Simulation summary

At the PET-OMat-S (machine-learned potential) level, BaLaAl2Ge2 (space group P-3m1) shows a bulk modulus B_0 of 54 GPa.

According to MACE-MPA-0 (machine-learned potential), NaSr2InI2Br4 (space group P1) (at 1 GPa) has a mean atomic volume of 38.6 Å³/atom.

At the BEEF-vdW level, FeGa (space group Cmcm) (remark: not the ground state) shows a density of electronic states g(E) within roughly 0.2 eV on either side of the Fermi level of 0.821 states/eV per atom, a Fermi velocity averaged over the Fermi surface of 2.982 10⁵ m/s, an electron spin polarization in an energy window around E_F of -49.82 % and a maximum spin magnetic moment on a single atom of 2.141 Bohr magnetons.

Experimentally, unstrained LiO (P63/mmc) has a highest zone-centre phonon of 790 cm⁻¹ (powder, Raman). At the PBEsol level, Föppl-structure dilithium peroxide (-1% biaxial strain in the (11-20) plane) (remark: without LO-TO splitting) shows a highest phonon wavenumber at q = 0 (without LO–TO splitting) of 831 1/cm.

According to r2SCAN, SnSi3 (space group P-3m1) (+1.5% uniaxial strain along [0001]) has a mean atomic volume of 23.7 Å³/atom.

According to SCAN, RuB (space group P-6m2) (+2% biaxial strain in the (10-10) plane) has a density of electronic states g(E) within roughly 0.2 eV on either side of the Fermi level of 0.254 states/eV per atom, a Fermi velocity averaged over the Fermi surface of 7.047 10⁵ m/s, an E(ε) − E(0) of 19.06 meV/atom and a mean in-plane stress σ_∥ (positive = tensile) of 13.65 GPa.

According to PBEsol, Sc2AlF9 (space group P-3m1) (-2.4% biaxial strain in the (0001) plane, other dimensions held) has an E(ε) − E(0) of 12.55 meV/atom and a mean in-plane stress σ_∥ (positive = tensile) of -6.018 GPa.

According to r2SCAN, B5PAsSb3 (space group R3m) (remark: without LO-TO splitting) has a highest phonon wavenumber at q = 0 (without LO–TO splitting) of 752 1/cm.

At the SevenNet-0 (machine-learned potential) level, Mg3ZnN (space group Pm-3m) shows a mean atomic volume of 16.4 Å³/atom.

According to r2SCAN, TiTa2W3N6 (space group P3m1) has a density ρ of 14.04 g/cm³, an average distance from each atom to its closest neighbor of 2.178 Å, a unit-cell parameter a of 2.891 Å, a unit cell dimension c of 17.07 Å and an avg. NN distance at the W site (6 neighbors) of 2.181 Å.

According to r2SCAN, Ba2TiSnO6 (space group Fm-3m) (remark: without LO-TO splitting) has a highest phonon wavenumber at q = 0 (without LO–TO splitting) of 755 1/cm.

According to PBEsol+DMFT, rock-salt titanium(III) nitride (+0.5% biaxial strain in the (001) plane) has a largest paramagnetic-state d-shell local moment at long times of 0.045 Bohr magnetons, a largest unscreened (instantaneous) d-shell local moment of 1.427 Bohr magnetons and a ratio of the quasiparticle effective mass to the band mass of 1.191.

At the PBEsol on HSE06 bands with spin–orbit coupling level, MgBe2N2 (space group P-3m1) shows an orientation-averaged electron mobility at 300 K of 155.6 cm2/V·s, an electron mobility (⊥ c, 300 K) of 193.3 cm2/V·s and a μ_n (∥ c, T = 300 K) of 80.16 cm2/V·s.

At the r2SCAN level, InTaO4 (indium orthotantalate) (space group C2/m) shows a density ρ of 7.006 g/cm³, an average distance from each atom to its closest neighbor of 1.912 Å, a unit-cell parameter a of 10.08 Å, a lattice parameter b of 9.220 Å, a unit cell dimension c of 8.015 Å and an angle between the a and c axes of the conventional cell of 113.7 degrees.

According to PBEsol, MoSiN2 (space group P3m1) has a mean atomic volume of 10.3 Å³/atom.

According to PBEsol, TaNi6Sn (space group P4/mmm) has a lowest Γ-point phonon frequency excluding acoustic modes (imaginary reported as negative) of 116.3 1/cm.

Measurements on Ga2Te5 (I4/m) find a smallest direct gap of 1.36 eV (film, optical absorption corrected for scattering). At the HSE06 level, Ga2Te5 (digallium pentatelluride) (space group I4/m) (+1.2% shear strain between [001] and [110]) shows a computed band-gap energy of 1.64 eV.

According to PBEsol, AgAlSe2 (space group P-4m2) has a lowest Γ-point phonon frequency excluding acoustic modes (imaginary reported as negative) of 44.65 1/cm, a lattice thermal conductivity at 300 K, averaged over x, y and z of 1.809 W/(m·K), a lattice contribution to the thermal conductivity normal to the c axis at 300 K of 2.052 W/(m·K), a κ_L along the c axis at 300 K of 1.324 W/(m·K) and an average lattice thermal conductivity of the isotopically pure crystal at 300 K of 1.818 W/(m·K).

At the PBEsol level, Cd3HgTl4Cl4 (space group I-42m) (+2.4% biaxial strain in the (001) plane) shows a lowest Γ-point phonon frequency excluding acoustic modes (imaginary reported as negative) of 12.62 1/cm.

Measurements on unstrained CaSiO3 (phase not stated) find a refractive index of 1.62. Measurements on unstrained CaSiO3 (wollastonite, P-1) find a size of the birefringence of 0.014 (single crystal, at 589 nm). According to AK13, cubic CaSiO3 perovskite (space group Pm-3m) (+2% uniaxial strain along [001]) has a mean clamped-ion dielectric constant of 3.485, a n_∞ (orientational average) of 1.867 and a double refraction (n_e − n_o) of 0.010.

At the PBEsol level, Y2CuIn (space group Fm-3m) shows a ΔH_f of -0.35 eV atom⁻¹.

At the r2SCAN level, CsRbLiGaH6 (space group P3m1) shows an electron effective mass m* of 0.42 m_0.

According to r2SCAN, Y3SeS2 (space group P-3m1) has an intrinsic resistivity at 300 K of 38.5 micro-ohm cm.

According to r2SCAN, BAl2N3 (space group Cc) (+1% biaxial strain in the (100) plane) has a mean atomic volume of 8.9 Å³/atom.

At the LDA level, CrMn2Ga (space group Fm-3m) (-1.2% biaxial strain in the (001) plane) shows a density of electronic states g(E) within roughly 0.2 eV on either side of the Fermi level of 1.181 states/eV per atom, a Fermi velocity averaged over the Fermi surface of 2.329 10⁵ m/s, an electron spin polarization in an energy window around E_F of -40.92 % and a maximum spin magnetic moment on a single atom of 3.130 Bohr magnetons.

Experimentally, PdTe (kotulskite, nickeline type, P63/mmc) has a density of 9.18 g/cm³. According to PBEsol, PdTe (palladium monotelluride) (space group Cmcm) has a unit-cell parameter a of 4.151 Å, a lattice parameter b of 7.210 Å, a unit cell dimension c of 5.617 Å, a density ρ of 9.245 g/cm³, an average distance from each atom to its closest neighbor of 2.780 Å and an average distance between Pd and its 8 nearest neighbours of 2.788 Å.

At the HSE06 level, CdSiN2 (space group I-42d) (at 15 GPa) shows a computed lowest direct bandgap of 4.002 eV.

At the HSE06 level, CsPSSe2 (space group Immm) (-1.6% uniaxial strain along [100]) (remark: without LO-TO splitting) shows a highest phonon wavenumber at q = 0 (without LO–TO splitting) of 529 1/cm.

According to HSE06, Mg3Hg3Se5Te (space group P3m1) has a ΔH_f of -0.84 eV atom⁻¹.

At the HSE06 level, Mo2PtNi (space group Pmm2) (on the lattice of Mo2PtAg) shows a density of electronic states g(E) within roughly 0.2 eV on either side of the Fermi level of 0.572 states/eV per atom and a Fermi velocity averaged over the Fermi surface of 4.434 10⁵ m/s.

According to MACE-MPA-0 (machine-learned potential), CsKLi2S2 (space group P4mm) has a lowest Γ-point phonon frequency excluding acoustic modes (imaginary reported as negative) of 81.22 1/cm.

At the MACE-MPA-0 (machine-learned potential) level, RuCu2 (space group Immm) shows a lowest Γ-point phonon frequency excluding acoustic modes (imaginary reported as negative) of 132.4 1/cm.